DFT results

Calculations on Al1 B4 Mg1 (P6/mmm) (2/2 SL) with DFT (PBEsol) (remark: doubtful) yield a phonon-limited resistivity at 300 K of 4.4 μΩ cm.
Calculations on C1 Hf2 N4 (P-3m1) with HSE06 hybrid DFT yield a formation energy of -1.26 eV/atom.
With rSCAN, we obtain for LaLuS2 (R3m) (remark: doubtful) a mean Fermi velocity of 3.780 10⁵ m/s.
With HSE06 hybrid DFT, we obtain for ordered Sn0.2Ge0.8 (R3m) (+1.6% strain along [0001], no Poisson relaxation) a calculated band gap of 0.00 eV.
With DFT (PBEsol), we obtain for Ag3 Al4 Co1 (P4/mmm) (remark: without LO-TO splitting) a highest zone-center phonon frequency of 357 cm-1.
Calculations on ordered GaP0.875As0.125 (P3m1) with HSE06 hybrid DFT yield a calculated smallest direct gap of 1.865 eV.
Calculations on Ag1 Cu1 Zn2 (I-4m2) with r2SCAN meta-GGA yield a lattice constant a of 3.729 Å, a lattice constant c of 8.083 Å, a density of 8.927 g/cm³ and a mean distance to the nearest neighbour of 2.637 Å.
With HSE06 hybrid DFT, we obtain for Cd1 Cu2 S2 Si1 Te2 (Fmm2) a volume of 23.6 Å³/atom.
With TASK, we obtain for S3 Se3 Ti1 Zr2 (P3m1) a calculated band gap of 0.77 eV.
Calculations on CuSi2 (Fm-3m) with HSE06 hybrid DFT (remark: without LO-TO splitting) yield a highest zone-center phonon frequency of 231 cm-1.
With HSE06 hybrid DFT, we obtain for Cu2 Ir2 Pd1 (R-3m) a formation energy of 0.00 eV/atom.
With DFT (PBEsol), we obtain for Ag1 Ti1 (Pmma) a lowest optical phonon at the zone centre (negative if imaginary) of 91.77 cm⁻¹.
With PET-OMAD-S (machine-learned potential), we obtain for ordered KNa0.5Li0.5S0.5Se0.5 (Pmm2) an energy of mixing from K2Li2SSe and K2Na2SSe in the P4mm structure of 26.80 meV/atom.
With DFT-LDA, we obtain for CaGa2O4 (Cmcm) (on the lattice of CaIn2O4) a calculated smallest direct gap of 1.343 eV.
With HSE06 hybrid DFT, we obtain for ordered Cs0.6Li0.4Cl (Imm2) a calculated band gap of 6.42 eV.
With DFT-LDA, we obtain for Cs1 Cu1 Se1 (Cmcm) (+1.2% uniaxial strain parallel to [100]) a volume of 33.8 Å³/atom.
Calculations on Cs3 La2 S6 Sc1 (Cm) with WC yield a formation energy of -1.98 eV/atom.
Calculations on Ba1 Cu2 P4 (I4/mmm) with PET-OMat-S (machine-learned potential) yield a formation energy of -0.46 eV/atom.
With r2SCAN meta-GGA, we obtain for In1 La1 Se2 (R3m) (in the unit cell of YInSe2) (remark: without LO-TO splitting) a highest zone-center phonon frequency of 172 cm-1.
With r2SCAN meta-GGA, we obtain for Mg2Hg2SSe3 (P3m1) a lowest optical phonon at the zone centre (negative if imaginary) of 21.01 cm⁻¹.
Calculations on ordered Na0.5Li1.5SrS2 (Cm) (in the unit cell of NaLi3Sr2Se4) with r2SCAN meta-GGA yield a calculated band gap of 3.64 eV.
With HSE06+D3(BJ), we obtain for S2 Se4 Ti3 (P3m1) (-0.5% isotropic strain within the (0001) plane) a volume of 19.3 Å³/atom.
With HSE06 hybrid DFT, we obtain for Ga1 Pt2 Ti1 (P6_3/mmc) a formation energy of -0.98 eV/atom.
With PET-MAD-S 1.6 (machine-learned potential), we obtain for B19 MoPt (-0.5% uniaxial strain parallel to [001]) a lowest optical phonon at the zone centre (negative if imaginary) of 92.27 cm⁻¹.
Calculations on Ag2 C3 Cu1 N3 S3 (Cm) with PET-OMAD-S (machine-learned potential) yield a bulk modulus of 38 GPa.
With vdW-DF2, we obtain for Al2 B3 N5 (R3m) (at 10 GPa) a volume of 7.9 Å³/atom.
With B3LYP, we obtain for Bi1 Br1 Se1 (P2_1/m) a calculated band gap of 2.34 eV. Experiment gives Bi1 Br1 Se1 (Pnma) an optical gap of 1.5 eV (light polarised E parallel to c).
With r2SCAN meta-GGA, we obtain for As1 In4 N1 P2 (R3m) (at 4 GPa) a change in volume of -4.869 %.
Calculations on In3Al2P5 (I-4m2) (+1% biaxial strain in the (001) plane) with PET-OMat-S (machine-learned potential) yield a volume of 24.2 Å³/atom.
With DFT (PBEsol), we obtain for 3C-AlN a volume of 10.5 Å³/atom. Experimentally, AlN (P63mc) has a volume of 10.43 Å³/atom (diffraction).
Calculations on C1 In2 O1 (R-3m) with r2SCAN meta-GGA yield a formation energy of -0.19 eV/atom.
With r2SCAN meta-GGA, we obtain for Au2 Ba1 O4 (I4_1/a) (-1.2% uniaxial strain parallel to [001]) a static dielectric constant of 10.1.